compound, space group, case, experiment, method, average volume per atom [Å³/atom]
CoSi2 (cobalt disilicide), #191, 4 GPa, CoSi2 (Fm-3m) at ambient pressure: volume 12.87 Å³/atom (diffraction), SevenNet-l3i5 (machine-learned potential), 11